DFT results

Experiment gives GaP (F-43m) a volume of 20.24 Å³/atom (diffraction). We ran PBE on zinc-blende GaP (space group F-43m) and found that its volume is 21.3 Å³/atom.

In experiments on TiAl2 (Cmmm), the volume is 16.09 Å³/atom (diffraction). We ran PET-OMat-S (machine-learned potential) on TiAl2 (space group I41/amd) and found that its volume is 15.9 Å³/atom.

Experiment gives Si (Fd-3m) a volume of 20.02 Å³/atom (diffraction). We ran GFN1-xTB (tight binding) on silicon-I and found that its volume is 22.0 Å³/atom.

When Ge₂SnN₄ (space group P2₁/m, #11) is calculated with PBE, the volume is 14.1 Å³/atom.

When Sc₄Pd₃PtSb₄ (space group P4̄3m, #215) is calculated with PBEsol, the volume is 20.8 Å³/atom.

When PdIn₂ (space group I4/mmm, #139) is calculated with MACE-MPA-0 (machine-learned potential), the volume is 20.5 Å³/atom.

When spinel Fe₂GaO₄ is calculated with PBE+U, the volume is 10.8 Å³/atom.

We ran PBE on CaLiAs (space group P-62m) and found that its volume is 21.1 Å³/atom.

We ran PET-MAD-S 1.6 (machine-learned potential) on CdZn₄STe₄ (space group Imm2, #44) and found that its volume is 27.8 Å³/atom.

When TiCo₅ (space group R32, #155) is calculated with MEAM (force field), the volume is 11.5 Å³/atom.

We ran rev-vdW-DF2 on MoSeTe (space group P3̄m1, #164) and found that its volume is 22.9 Å³/atom.

We ran PET-OMat-S (machine-learned potential) on GaAl₂P₃ (space group P3m1, #156) and found that its volume is 20.9 Å³/atom.